DFT results

formula	symmetry	system	functional	mean atomic volume [Å^3/atom]	expt.
Ag2Au6GeSb	C2, no. 5	-	DFT-r2SCAN	18.4	-
ZnHgSeTe	P3m1, no. 156	-	DFT-PBEsol	28.3	-
Sc2VPO8	Amm2, no. 38	-	DFT-PBEsol	12.3	-
CeIr2P2	I4/mmm	-	DFT-PBEsol	15.9	-
Hg2PoTe	P4/mmm, no. 123	uniaxial strain ε = +3% along [110]	MS-B86bl	29.2	-
AuSn	P21/m	-	DFT-r2SCAN	22.3	AuSn (P63/mmc): volume 22.35 Å³/atom (diffraction)
Sr12Si3GeO4	Pm, no. 6	uniaxial strain ε = -1.5% along [001]	DFT-r2SCAN	25.6	-
FeIr4Mg3	P4/mmm, no. 123	-	MACE-MPA-0 (machine-learned potential)	14.6	-